Calculated properties

[HSE06 on r²SCAN+rVV10 geometries] a 4-layer stack of WS2 in AbA BaB AcA CaC stacking, sites lettered from the bottom, anions in capitals (remark: not checked against measurements): theoretical band gap = 1.73 eV
[DD-PBE0 on HSE06 geometries] α-quartz silicon(IV) oxide, defect pair of tin replacing silicon and an oxygen interstitial, q = +2, S = 1, approximate C1 symmetry (remark: such values missed their lab check; not corrected for spin contamination): ZFS parameter D (spin-spin only) = 64703 MHz, spin-spin ZFS parameter abs(ESS) = 231 MHz
[PBE0-D3(BJ)//ωB97X-D3(BJ)] gas-phase dissociative ionization e⁻ + AlH(OtBu) → Al(OtBu)⁺ + H + 2 e⁻ (remark: not checked against measurements): thermodynamic threshold (T = 0 K) = 9.88 eV
[CCSD(T)//ωB97X-D3(BJ)] gaseous Co(SiCl3), name: (trichlorosilyl)cobalt (remark: not checked against measurements; a ground state's spin is unsure): adiabatic IP (cation undergoes rearrangement) = 7.95 eV, adiabatic electron affinity (EA_a) = 1.59 eV, vertical detachment energy of the anion = 1.85 eV
[rev-vdW-DF2] IrSi (Pnma), (201) surface, outer planes as cut: IrSi/Ir/Si/Si at depths of 0.0/0.2/0.6/0.9 Å, axes: 5.6 × 3.3 × 6.3 Å (remark: not checked against measurements): work function = 4.92 eV; vs lab value: IrSi (Pnma): work function 5.08 eV (photoemission in UHV)
[r²SCAN-D4//ωB97X-D3(BJ)] gas-phase dissociative electron attachment e⁻ + Ti(MeCp)Br3 → Ti(MeCp)Br2 + Br⁻ (remark: not checked against measurements): thermodynamic threshold (T = 0 K) = -0.08 eV
[harmonic transition-state theory on RPBE//rev-vdW-DF2] the reaction CHCHCHCH* → CHCHCCH* + H* on Si-terminated hexagonal MoSi2(10-11): log10(kf/s⁻¹) at 200 °C = 5.8, log10(kf/s⁻¹) at 300 °C = 7.1, log10(kf/s⁻¹) at 400 °C = 8.1, 300 °C reverse rate constant per site at unit coverages, log10(k/s⁻¹) = 3.7
[r²SCAN-D4/SMD//B3LYP-D4] the aqueous cleavage of the Si-Si bond of Si(OH)F2-SiH3 (a cluster model of silicon) by OH⁻, 3 further explicit waters, etchant at 1 mol/L, associative path (remark: this method missed its lab check): Gibbs free energy barrier at 25 °C (largest rise from the reactants or any preceding minimum) = 49.7 kJ mol⁻¹, log10 of the Eyring rate constant per bond (s⁻¹) at 25 °C and 1 M etchant = 4.1